{"compound": "Ba2 Ga2 Zn1", "space_group": "Immm, #71", "method": "DFT (r2SCAN)", "cell volume per atom [A^3/atom]": 30.6}
{"compound": "Au3 K1 Sn3", "space_group": "Pmmn, #59", "method": "DFT (r2SCAN)", "cell volume per atom [A^3/atom]": 24.3, "lab value": "volume 23.64 Å³/atom (293 K, diffraction)"}
{"compound": "Au3 In4 K1", "space_group": "P4/mmm, #123", "method": "DFT (r2SCAN)", "cell volume per atom [A^3/atom]": 25.1}
{"compound": "Co1 Se4 Ta1", "space_group": "Pmn21, #31", "method": "r²SCAN+rVV10", "cell volume per atom [A^3/atom]": 20.9}
{"compound": "Hf1 Nb1 Ni1 P1", "space_group": "P21/m, #11", "method": "DFT (r2SCAN)", "cell volume per atom [A^3/atom]": 15.2}
{"compound": "Mo3 W4", "space_group": "C2/m, #12", "method": "DFT (r2SCAN)", "cell volume per atom [A^3/atom]": 15.8}
{"compound": "Pa1 Se4 Sr2", "space_group": "Pbam, #55", "method": "r²SCAN+rVV10", "cell volume per atom [A^3/atom]": 30.4}
{"compound": "Sr2BiMgO6", "space_group": "P21/c", "method": "DFT (r2SCAN)", "cell volume per atom [A^3/atom]": 13.6}
{"compound": "Cr1 Ni5 Zn4", "space_group": "P4/mmm, #123", "method": "DFT (r2SCAN)", "cell volume per atom [A^3/atom]": 11.6}
{"compound": "Ir1 O6 Rb4", "space_group": "R-3c, #167", "method": "DFT (r2SCAN)", "cell volume per atom [A^3/atom]": 19.3}
{"compound": "Ru3 Sc2 Sn1", "space_group": "P-3m1, #164", "method": "DFT (r2SCAN)", "cell volume per atom [A^3/atom]": 16.2}
{"compound": "C18H16S2", "space_group": "P-1, #2", "method": "r²SCAN+rVV10", "cell volume per atom [A^3/atom]": 9.2, "lab value": "volume 9.55 Å³/atom (100 K, diffraction)"}
{"compound": "C3 Mo1 Sc2 W1", "space_group": "Cm, #8", "method": "DFT (r2SCAN)", "cell volume per atom [A^3/atom]": 13.0}
{"compound": "Ni2 Si1 Y1", "space_group": "Pnma, #62", "method": "DFT (r2SCAN)", "cell volume per atom [A^3/atom]": 15.0}
{"compound": "Cl2 Cu1 F1 K1", "space_group": "I4/mcm, #140", "method": "r²SCAN+U", "cell volume per atom [A^3/atom]": 20.3}
{"compound": "Al3 Au4 Cu1 La2", "space_group": "P-4m2, #115", "method": "DFT (r2SCAN)", "cell volume per atom [A^3/atom]": 20.6}
{"compound": "Pd7 Ru1", "space_group": "Fm-3m, #225", "method": "DFT (r2SCAN)", "cell volume per atom [A^3/atom]": 14.9}
{"compound": "B3 S10 Tl3", "space_group": "P-1, #2", "method": "DFT (r2SCAN)", "cell volume per atom [A^3/atom]": 22.5, "lab value": "volume 21.79 Å³/atom (diffraction)"}
{"compound": "Sr2Ni5Ge4", "space_group": "C2/m", "method": "DFT (r2SCAN)", "cell volume per atom [A^3/atom]": 17.6}
{"compound": "Ag1 Cu2 Sb2 Sr1", "space_group": "P-3m1, #164", "method": "DFT (r2SCAN)", "cell volume per atom [A^3/atom]": 22.1}
{"compound": "Li4PdPuO6", "space_group": "C2", "method": "r²SCAN+U", "cell volume per atom [A^3/atom]": 10.2}
{"compound": "Sc2AgGe2", "space_group": "P4/mbm", "method": "DFT (r2SCAN)", "cell volume per atom [A^3/atom]": 18.7}
{"compound": "Cu3 F2 O2", "space_group": "P21/c, #14", "method": "DFT (r2SCAN)", "cell volume per atom [A^3/atom]": 11.4}
{"compound": "KNaI2", "space_group": "R-3m", "method": "r²SCAN+rVV10", "cell volume per atom [A^3/atom]": 37.6}